Calculated properties

formula, symmetry, system, experiment, functional, remark, result
TaRhNi4, F-43m, -, -, HSE06 hybrid DFT, -, formation energy -0.20 eV/atom
Ga7N2P4As, R3m, -, -, r2SCAN+rVV10, -, formation energy -0.32 eV/atom
PbGe7, I-42m, -, -, PET-OMAD-S (machine-learned potential), -, elastic constant C44 37.58 GPa; Poisson's ratio (Hill average) 0.272; longitudinal speed of sound in a polycrystal 3.976 km/s; transverse speed of sound in a polycrystal 2.224 km/s; elastic Debye temperature 252.8 K
CaRhAg, Imma, -, -, HSE06 hybrid DFT, doubtful: it includes the strain energy of another functional's geometry, formation energy -0.30 eV/atom
ordered AlSe0.5S0.5, P2/m, -, -, rVV10, -, formation energy -0.86 eV/atom
ordered Ge0.2Si0.8C, I-4m2, -, -, HSE06 hybrid DFT, -, calculated band gap 2.25 eV
Tl2In3P3S3, Pm, -, -, PET-OMat-S (machine-learned potential), -, formation energy -0.18 eV/atom
BeZn3Te4, Pm, -, -, r2SCAN meta-GGA, without LO-TO splitting, highest zone-center phonon 427 cm-1
SnGe3, P-4m2, -, -, r2SCAN meta-GGA, -, density of states within about 0.2 eV of the Fermi level 0.030 states/eV per atom
Y3MgPt4Sb4, P-43m, -, -, r2SCAN meta-GGA, -, density 9.300 g/cm³; mean distance to the nearest neighbour 2.805 Å; lattice constant a 6.528 Å; mean distance from Mg to its 4 nearest neighbours 2.761 Å; mean distance from Y to its 4 nearest neighbours 2.849 Å
InGa4P3As2, R3m, -, -, SevenNet-0+D3(BJ) (machine-learned potential), -, bulk modulus 70 GPa
Ca4Pd4ZnAg, C2/m, -, -, r2SCAN meta-GGA, -, formation energy -0.66 eV/atom
ZrGa2Al, P4/mmm, -, -, HSE06 hybrid DFT, -, elastic constant C33 175.2 GPa; elastic constant C44 49.33 GPa; Poisson's ratio (Hill average) 0.316; longitudinal speed of sound in a polycrystal 5.062 km/s; transverse speed of sound in a polycrystal 2.623 km/s; elastic Debye temperature 339.4 K
Ga2AlBN4, P-42m, -, -, PBEsol+D3, -, formation energy -0.81 eV/atom
alpha-GaN, -, +2.4% strain applied along the [11-20] axis, unstrained GaN (P63mc): volume 11.52 Å³/atom (diffraction), GFN1-xTB (tight binding), -, volume 13.1 Å³/atom
In3Al2NAs4, Imm2, -, -, SevenNet-l3i5 (machine-learned potential), -, shear modulus (Hill average) 25.94 GPa; Young's modulus (Hill average) 67.63 GPa; Poisson's ratio (Hill average) 0.304; longitudinal speed of sound in a polycrystal 4.309 km/s; transverse speed of sound in a polycrystal 2.288 km/s; elastic Debye temperature 264.4 K